Simulation summary

r2SCAN predicts that the hafnium cobalt silicide HfCo2Si2 (I4/mmm) has an enthalpy of formation of -0.7 eV/atom.
r2SCAN gives the palladium selenide Pd13Se2 (P-1) an enthalpy of formation of -0.1 eV/atom.
r2SCAN predicts that Sr3Au (Cmcm) has an enthalpy of formation of -0.4 eV/atom.
r2SCAN predicts that the magnesium titanium nitride MgTiN2 (R-3m) has an enthalpy of formation of -1.6 eV/atom.
r²SCAN+U gives CrGeO4 (Cmmm) an enthalpy of formation of -2.0 eV/atom.
r2SCAN gives Ag2CdSiSe4 (I-42m) an enthalpy of formation of -0.4 eV/atom.
r2SCAN gives the barium yttrium copper telluride BaYCuTe3 (Cmcm) an enthalpy of formation of -1.5 eV/atom.
r2SCAN gives the barium zinc silicide Ba2ZnSi3 (Fmmm) an enthalpy of formation of -0.5 eV/atom.
r2SCAN predicts that Zn3Hf2O7 (Cmc21) has an enthalpy of formation of -2.6 eV/atom.
r²SCAN+rVV10 gives intermetallic MgIr2 (Cmcm) an enthalpy of formation of -0.1 eV/atom.
r2SCAN predicts that Th2Cu7Ga3 (P2/m) has an enthalpy of formation of -0.3 eV/atom.
r2SCAN gives Ta6C3N (R3) an enthalpy of formation of -0.8 eV/atom.
r2SCAN predicts that SrNi5P2 (Immm) has an enthalpy of formation of -0.6 eV/atom.
optB86b-vdW predicts that the beryllium hafnium telluride BeHfTe (Cmcm) has an enthalpy of formation of -0.6 eV/atom.
r2SCAN predicts that the scandium nitride Sc6N5 (C2/m) has an enthalpy of formation of -2.0 eV/atom.
rev-vdW-DF2 gives Na2S (Pnma) an enthalpy of formation of -1.1 eV/atom. In experiments on Na2S (Fm-3m), the formation enthalpy is -365 kJ/mol (298 K, thermochemical tables).
PBE0 predicts that Cd2TeO5 (C2/c) has an enthalpy of formation of -1.1 eV/atom.
r2SCAN predicts that intermetallic Fe3Pd (Fm-3m) has an enthalpy of formation of 0.0 eV/atom.
r²SCAN+rVV10 predicts that the potassium tin oxide K2SnO3 (Cmc21) (spin-paired calculation) has an enthalpy of formation of -1.8 eV/atom.
r2SCAN gives intermetallic LiMgPdSn (F-43m) an enthalpy of formation of -0.6 eV/atom.
r2SCAN gives intermetallic Ti3Bi (Cmcm) an enthalpy of formation of -0.2 eV/atom.
HSE06+D3 predicts that strontianite (SrCO3) (Pnma) has an enthalpy of formation of -2.4 eV/atom. As measured, it has a formation enthalpy of -1218.7 kJ/mol, or -2.5262 eV/atom (strontianite, 298 K).
r²SCAN+rVV10 predicts that Cu2SiS3 (Cmc21) has an enthalpy of formation of -0.6 eV/atom.
r2SCAN gives the bismuth indium oxide BiInO4 (Cmmm) an enthalpy of formation of -1.3 eV/atom.